Computed values

crystal & space group & case & functional & remark & result & experiment \\
\hline
Rh3CoO6 & R3 & - & r2SCAN meta-GGA & - & volume per atom 10.0 A^3/atom & - \\
BeZr4B7 & P-6m2 & - & r2SCAN meta-GGA & - & magnetization M 0.00 μB per atom & - \\
AlCu3Li8Si4 & P-43m & - & r2SCAN meta-GGA & - & energy width ΔE of the transparent range above the lowest plasmon resonance 0.22 eV; hyperbolic window width ΔE 0.00 eV; chroma √(a*² + b*²) 15; CIE 1976 lightness (L*) 63; a* value -7; b* color value (+ yellow, − blue) -13 & - \\
K2C8(BH4) & R3m & - & DFT (PBEsol) & - & theoretical Eg 0.00 eV & - \\
ZnMg3S4 & P3m1 & - & HSE06 hybrid DFT & - & heat of formation -1.42 eV/atom & - \\
YAs & P-6m2 & (20-21) surface & r2SCAN meta-GGA & - & surface energy per unit area 1.04 J/m² & - \\
α-Li2O & - & - & r2SCAN meta-GGA & or more & minimum interband spacing to the next-higher band over near-edge electron states 5.00 eV; vertical energy gap from the conduction band edge to the next band up 5.00 eV & - \\
ZnGeN2 & Pmc2_1 & temperature: 300 & HSE06 hybrid DFT & - & HSE06 BTE lattice thermal conductivity κL in the best-conducting direction at 300 K 87.99 W/mK; κL,avg (300 K, isotopically pure, BTE, HSE06) 83.96 W/mK; relative weight of the four-phonon channel in the scattering of phonons that carry heat, from HSE06-based Boltzmann transport at 300 K 3.8 %; cutoff MFP giving half of the total lattice thermal conductivity at 300 K by the BTE with the HSE06 hybrid functional 418.3 nm; BTE-calculated a-axis lattice thermal conductivity κL at T = 300 K at the HSE06 level 87.99 W/mK; lattice thermal conductivity along the b axis at 300 K from the Boltzmann transport equation with HSE06 62.08 W/mK & - \\
NiYO3 & Pnma & double counting: following, bands: r2scan, kelvin: 600, wavelength: 5000 & r2SCAN+DMFT at 600 K with no U on the anions, paramagnetic, from the conductivity under 0.5 eV & - & ħω_p (DMFT, σ(ω) integrated from 0 to 0.5 eV) 2.49 eV & - \\
orthorhombic VCrO4 & - & - & HSE06 hybrid DFT & - & theoretical Eg 3.73 eV & optical gap = 2.62 eV (from a Tauc plot for direct transitions, at room temperature, by optical absorption, on a pressed polycrystalline pellet) \\
Be3MgTe4 & Pmn2_1 & carriers: holes & PBEsol, with HSE06's band energies & - & mobility of holes along the most favourable axis, computed using full matrix elements 360 cm²/(V s); product of the hole mobility and the 3/2 power of the relative DOS effective mass 80 cm²/(V s); momentum scattering time of holes 72 fs; p-type Seebeck coefficient magnitude predicted by that model for 10¹⁸ carriers/cm³ 350 μV K⁻¹; percentage of hole resistivity due to acoustic phonon scattering (rounded to the nearest 5%) 5 %; valence-band DOS mass m*_DOS based on HSE06 band energies 0.45 m0 & - \\
Cu3AgNa2O6 & P-1 & - & r2SCAN+U & - & volume per atom 11.2 A^3/atom & - \\
Ge8Se7S & P-1 & - & r2SCAN+rVV10 & - & κL along the highest-κ direction at 300 K (r2SCAN, BTE) 6.68 W/mK & - \\
InYTeSe & R3m & temperature: 300, bands: hse06, carriers: electrons, doping: 19 & perturbation theory (r2SCAN) & - & optical dielectric constant (AMSET input) 9.5 & - \\
Be2Ge5N8 & P2_1/m & - & DFT (PBEsol) & - & G 106 GPa; E 260 GPa & - \\
BaSi4O9 & P-6c2 & - & HSE06 hybrid DFT & - & volume per atom 12.3 A^3/atom & - \\
AuZn2AgO4 & C2/m & (100) surface & r2SCAN meta-GGA & - & ionization potential 5.11 eV & - \\
RuBeSi & Fdd2 & - & r2SCAN meta-GGA & - & theoretical minimum direct band gap 1.44 eV & - \\
ZnIr5NiLi3 & Amm2 & (104) surface, spin-unpolarized & r2SCAN meta-GGA & - & surface energy per unit area 1.64 J/m² & - \\
GeTe3 & R-3m & - & vdW-DF3-opt2 & - & magnetization M 0.00 μB per atom & - \\
Dy2MgTiO6 & R3m & - & HSE06 hybrid DFT & 4f levels left out & theoretical minimum direct band gap 1.39 eV; theoretical band gap with SOC 1.06 eV & - \\
GeS2 & P42/nmc & - & HSE06, on the structure from r2SCAN+rVV10 & - & high-frequency dielectric constant (HSE06) 5.40 & - \\
In3La4 & I4/mmm & - & r2SCAN meta-GGA & the magnetic order is undecided & magnetization M 0.29 μB per atom & - \\
Au2Cu3 & I4/mmm & (112) surface & r2SCAN+rVV10 & - & E_vac − EF 4.80 eV & - \\